Formula  Space group  System  Functional  Remark  Result  experiment
dilithium cuprate (Li2CuO2)  Immm, No. 71  -  DFT-LDA  -  electron spin polarization in an energy window around EF -2.67 %; maximum spin magnetic moment on a single atom 0.484 Bohr magnetons  ordered moment = 0.92 μB (for Cu, very low temperature)
W2Re2S7Se  Pm, No. 6  -  PBE+D3(BJ)  -  density of electronic states g(E) within roughly 0.4 eV on either side of the Fermi level 0.385 states/eV per atom  -
NaGdO2  I41/amd  +1% biaxial strain in the (001) plane  DFT (PBE)  -  softest optical mode frequency at q = 0 (negative if unstable) 77.37 cm^-1  -
NbWTa2Ge8  Pmmm, No. 47  -  AM05  -  density of electronic states g(E) within roughly 0.4 eV on either side of the Fermi level 0.281 states/eV per atom  -
BaPbTi2O6  P4mm, No. 99  -  RPBE  -  computed smallest direct gap 2.297 eV  -
Pt2GaBi  Pmmn  -3% biaxial strain in the (001) plane  rev-vdW-DF2  doubtful: the cell isn't fully relaxed  density of electronic states g(E) within roughly 0.2 eV on either side of the Fermi level 0.403 states/eV per atom; strain-induced change in total energy 13.35 meV atom⁻¹; half-trace of the in-plane stress tensor (compression negative) -3.789 GPa  -
MgAuGa  P-62m, No. 189  (11-20)-plane biaxial strain: -1%  r2SCAN meta-GGA  -  V/N 17 Å^3/atom  unstrained MgAuGa (P-62m): volume = 17.62 Å³/atom (296 K, diffraction)
Y2C2IBr  -  2D form, uniaxial strain of +1.5% in the sheet plane, transverse to the shortest primitive vector  SevenNet-l3i5 (machine-learned potential)  -  strain-induced change in total energy 0.647 meV atom⁻¹; in-plane uniaxial stress (+ tensile, − compressive) 0.584 N/m  -